At the Boltzmann equation in PET-MAD, on a structure that the potential relaxed and DFT didn't level, TlCu2VTe4 (Cc, #9) (temperature: 300) shows a mean LTC at room temperature (phonon Boltzmann equation, machine-learned force field) of 0.21 W m-1 K-1, a largest principal value of the lattice thermal conductivity tensor at room temperature (machine learning interatomic potential, phonon BTE) of 0.34 W m-1 K-1, a Boltzmann-transport lattice thermal conductivity κl along the poorest-conducting direction at room temperature from a machine-learned force field of 0.11 W m-1 K-1, a κph anisotropy ratio (max/min, 300 K, MLFF + BTE) of 3.15, a κL,avg (300 K, isotopically pure, BTE, MLIP) of 0.21 W m-1 K-1 and an avg. phonon linewidth/frequency (300 K, BTE, ML potential) of 7.69 %. At the r²SCAN+D4 level, Y3C4I2 (C2/m, #12) shows a magnetic moment per atom of 0.00 μB/atom. At the HSE level, Zn2TaN3 (Cmc21, #36) shows a mean atomic volume of 12.7 Å3/atom. At the r²SCAN level, CdZn2TeIBr3 (Imm2) shows a mean atomic volume of 33.3 Å3/atom. According to PBE0, LuZn3Hf3F21 (Cmc21, #36) has a calculated Eg^dir of 9.14 eV, a theoretical density of 4.64 g/cc and an E_compound − E_competing phases of 10 meV/atom. At the r²SCAN+U level, Cu3CoRh2O6 (C2/m) shows a theoretical density of 6.87 g/cc and an E_compound − E_competing phases of 12 meV/atom. At the r²SCAN+rVV10 level, Ga2Te3 (Cc, #9) shows a calculated energy band gap of 0.94 eV. Measurements on Ga2Te3 (F-43m) find a band gap of 1.08 eV (optical absorption edge). According to HSEsol, ordered Sc0.5Al0.5N (Pna21, #33) has a calculated Eg^dir of 3.91 eV, a theoretical density of 3.52 g/cc and an E_compound − E_competing phases of 195 meV/atom. According to r²SCAN+rVV10, ordered SiTe0.5S0.5 (Cc, #9) has a formation energy from the elements of -0.25 eV atom⁻¹. According to r²SCAN, SrLa2O4 (Pnma, #62) has a modulus of rigidity (G) of 43 GPa and an E-modulus of 111 GPa. According to r²SCAN, Nb6AuIn (Pmna) has a modulus of rigidity (G) of 58 GPa and an E-modulus of 158 GPa. According to r²SCAN, HgV2O6 (Cmce) has a clamped-ion permittivity ε∞ computed with the r2SCAN functional of 4.77.